Computed values

## indium monoxide (space group I4/mmm)
r²SCAN results
cell volume per atom: 18.2 A^3/atom

## Nb2CSi (space group P63/mmc)
PET-OMAD-S (machine-learned potential) results
modulus of rigidity (Hill average): 104.5 GPa
Hill Young's modulus EH: 266.6 GPa
elastic stiffness constant C11: 286.6 GPa
elastic stiffness constant C12: 126.2 GPa
elastic stiffness constant C13: 163.9 GPa
elastic stiffness constant C33: 310.9 GPa

## α-tin monosulfide (space group Pnma), pressurized to 3 GPa
LDA results
cell volume per atom: 21.4 A^3/atom
experiment: SnS (Pnma) at ambient pressure: volume = 24.54 Å³/atom (diffraction)

## CdZn3S3Se (space group P3m1)
HLE16 results
hole effective mass mh* harmonically averaged over directions: 0.601 m_0

## Ca2InSbO6 (space group C2/m)
r2SCAN+D3(BJ)-ATM results
hole effective mass mh* harmonically averaged over directions: 1.677 m_0

## SnV2O6 (space group C2/c)
HISS+SOC results
cell volume per atom: 11.2 A^3/atom

## ordered In0.5Al0.5P0.5Sb0.5 (space group Pmm2)
GGA-PBEsol results
remark: without LO-TO splitting
top zone-centre optical mode: 377 cm-1

## ordered MgSb1.5As0.5 (space group C2)
HSE results
highest zone-center phonon frequency of the computed cell: 266.7 cm-1
ΔH_mix relative to MgAs2 (I4122) and MgSb2 (I4122): 6.537 meV per atom